Simulation summary

| Formula | Symmetry | Case | Method | Remark | Result | measured |
|---|---|---|---|---|---|---|
| LaPtSb | F-43m, cubic | with the lattice vectors of HoPtSb | DFT-PBEsol | - | average nearest-neighbor distance 2.829 Å; mean La-site bond distance (CN = 4) 2.829 Å | - |
| Heusler VCo2Sn | - | - | DFT-PBE | - | formation energy -0.08 eV/atom | - |
| Ca2ZrSnO6 | Amm2, orthorhombic | - | BLYP | doubtful | hole effective mass (harmonic mean over directions) 1.701 mₑ | - |
| FeCoCu | P3m1, trigonal | - | DFT-r2SCAN | - | density of states within about 0.2 eV of the Fermi energy 0.998 states/eV per atom; mean Fermi velocity ⟨vF⟩ 2.714 10⁵ m/s; electron spin polarization in an energy window around EF -72.96 %; largest atomic spin magnetic moment 2.695 μ_B | - |
| SrCaO2 | R-3m, rhombohedral | at 2 GPa | CHGNet 0.3.0 (machine-learned potential) | - | lowest zone-center optical phonon frequency (negative if imaginary) 112.7 cm^-1 | - |
| TbCrB4 | Pbam, orthorhombic | - | DFT-PBE | - | a-axis lattice constant 5.945 Å; lattice constant b 11.49 Å; unit cell dimension c 3.455 Å | - |
| NaTaN2 | R-3m, rhombohedral | - | TPSS | doubtful | hole effective mass (harmonic mean over directions) 0.319 mₑ | - |
| ScLuAl2Se6 | P21/c | - | DFT-r2SCAN | - | me* 1.28 mₑ | - |
| PdCo2 | P-3m1, trigonal | - | DFT-r2SCAN | - | calculated band gap Eg 0.00 eV | - |
| MgCoO2 | P3m1, trigonal | - | DFT (LDA) | - | net magnetization 0.75 μ_B/atom | - |
| CuCrO2 | C2/m, monoclinic | uniaxial strain ∥ [001]: +1.6% | DFT-PBEsol | - | net magnetization 0.00 μ_B/atom | - |
| PbSi2C3 | P6_3mc, hexagonal | - | HSE06@PBE | - | calculated band gap Eg 1.27 eV | - |
| InAlN2 | P-6m2, hexagonal | - | DFT (LDA) | - | volume 12.4 A^3/atom | - |
| WCr3O8 | Pm, monoclinic | - | RPBE | doubtful: it includes the strain energy of another functional's geometry | formation energy -1.85 eV/atom | - |
| orthorhombic tridymite (SiO2) | C2221 | -1.6% biaxial strain in the (100) plane | Vashishta (force field) | - | volume 14.0 A^3/atom | unstrained SiO2 (C2221): volume = 15.08 Å³/atom (diffraction) |
| Li6CSe | P-6m2, hexagonal | - | AM05 | - | density of states within about 0.2 eV of the Fermi energy 0.108 states/eV per atom | - |
| ice VIII (H2O) | I4_1/amd, tetragonal | biaxially strained by +1% in the (001) plane | CHGNet 0.3.0+D3(BJ) (machine-learned potential) | - | strain energy Es 0.219 meV per atom; ⟨σ∥⟩ (tension positive) 0.435 GPa | - |
| Ba3HfSn2O9 | P4/mmm, tetragonal | - | WC | doubtful: it includes the strain energy of another functional's geometry | formation energy -2.68 eV/atom | - |
| NaPb2O6I | Fm-3m, cubic | - | DFT-r2SCAN | doubtful | hole effective mass (harmonic mean over directions) 1.944 mₑ | - |
| PtPdSi2 | Pmn2_1, orthorhombic | uniaxial strain ∥ [100]: -0.5% | DFT-PBEsol | - | maximum first-shell bond length around platinum 2.890 Å; mean ε_trans 0.198 % | - |
| zinc-blende InAs | F-43m | +0.75% uniaxial strain along [111] | DFT (LDA) | - | strain energy Es 0.330 meV per atom; axial stress under uniaxial loading (tensile positive) 0.669 GPa | - |
| SbGaP2 | P3m1, trigonal | at 6 GPa | MACE-MPA-0 (machine-learned potential) | - | volume 22.7 A^3/atom | - |
| Sn6O | P-31c, trigonal | - | MACE-MPA-0 (machine-learned potential) | - | formation energy -0.16 eV/atom | - |
| Ba3Al2Si2 | Immm, orthorhombic | biaxially strained by +3% in the (010) plane | DFT-r2SCAN | - | calculated band gap Eg 0.00 eV | - |
| Al3InP4 | Amm2 | +1.5% uniaxial strain along [100] | DFT-PBE | - | volume 22.3 A^3/atom | - |
| YIn2GaN4 | I4/mmm, tetragonal | - | DFT-PBEsol | - | volume 12.3 A^3/atom | - |
| GaAlSb2 | F-43m | - | MACE-MPA-0 (machine-learned potential) | - | polycrystalline shear modulus in the Voigt-Reuss-Hill approximation 25.71 GPa; polycrystalline Young's modulus (Hill) 66.13 GPa; maximum phonon frequency at Γ (simulation cell) 287.1 cm^-1; energy per atom referenced to the P-4m2 atomic arrangement 1.271 meV per atom; ν (Hill average) 0.286; Vickers hardness (empirical model) 3.882 GPa | Al0.5Ga0.5Sb (alloy, F-43m): Knoop hardness = 335 kgf/mm² (polycrystal) |
| theta-Al2O3 | - | - | DFT-PBEsol | - | calculated density 3.591 g cm⁻³; average nearest-neighbor distance 1.792 Å; a-axis lattice constant 11.81 Å; lattice constant b 2.921 Å; unit cell dimension c 5.637 Å; ∠(a, c) of the conventional cell 104.1 degrees | density = 3.56 g/cm³ (θ, 293 K), a = 11.854, b = 2.904, c = 5.622 Å (neutron powder diffraction, on the paper's own axes) |
| Sr2Cu3InO7 | Pmmm, orthorhombic | uniaxial strain ∥ [001]: -1% | DFT-PBE | - | a-axis lattice constant 3.674 Å; lattice constant b 3.895 Å; unit cell dimension c 11.43 Å; calculated density 6.016 g cm⁻³; average nearest-neighbor distance 2.053 Å; shortest In–X distance (X in the first shell) 2.326 Å | - |
| AlTaO4 | Cmmm, orthorhombic | at 6 GPa | DFT-PBEsol | - | lowest zone-center optical phonon frequency (negative if imaginary) 118.9 cm^-1 | - |
| AlB3N4 | P-6m2, hexagonal | - | optB86b-vdW | - | calculated Eg (direct) 2.374 eV | - |
| HgZnSeTe | R3m, rhombohedral | biaxially strained by +1.2% in the (0001) plane | r²SCAN0+D4 | - | calculated Eg (direct) 1.253 eV | - |